Computed values

Compound; Symmetry; Case; Method; Remark; Result; experiment
YScTl2Te4; P2/m; neutral Y vacancy, 32-atom cell; DFT (r2SCAN); -; "mean outward shift of the defect site's first shell of neighbours -0.020 Å; largest shift of a host atom 0.218 Å"; -
InGaAl8As4Sb6; Pm; -; DFT (r2SCAN); -; "mean distance from In to its 4 nearest neighbours 2.749 Å; mean distance from Ga to its 4 nearest neighbours 2.618 Å"; -
Al2GaHf; I4/mmm; Hf(Al)^{×} center, 36-atom cell, from the pure elements; r2SCAN+D3(BJ)-ATM; -; formation energy 1.2 eV; -
AsLa5P4(100) surface; Immm; 8.5 Å film; hybrid DFT (HSE06); doubtful: it includes the strain energy of another functional's geometry; surface energy 1.2 J/m²; -
wurtzite InSb; P63mc; -; hybrid DFT (HSE06); -; "calculated widest gap near the Fermi level 0.540 eV; calculated gap between filled and empty levels 0.540 eV"; InSb (zinc blende, F-43m): band gap = 0.24 eV
Al6CuLa2Si4(10-11) surface; R-3m; 3.6 Å film; DFT (PBEsol); -; work function 4.1 eV; -
CoNi3(110) surface; P4/mmm; 3.5 Å film; optPBE-vdW; -; calculated band gap 0.0 eV; -
GeMoSiTi; Pmm2; Bi(Ge) center, 1 in 8; r2SCAN+SOC; doubtful: it includes the strain energy of another functional's geometry; substitution energy 1.7 eV; -
AgCsSe4(100) surface; P212121; 8.6 Å film; hybrid DFT (HSE06); -; calculated smallest direct gap 0.929 eV; bulk AgCsSe4 (P212121): band gap = 1.63 eV (optical diffuse reflectance)
Ni3AgCu4; Pmm2; -; DFT (r2SCAN); -; "lattice constant a 2.576 Å; lattice constant b 7.123 Å; lattice constant c 5.138 Å"; -
CoHfSi3(100) surface; Cmmm; 7.6 Å film; DFT (r2SCAN); -; density of states within about 0.2 eV of the Fermi level 0.569 states/eV per atom; -
zero-dimensional perovskite tetracesium lead hexabromide; R-3c; Au(Pb) center, 1 in 4; DFT (PBEsol); -; substitution energy 2.9 eV; -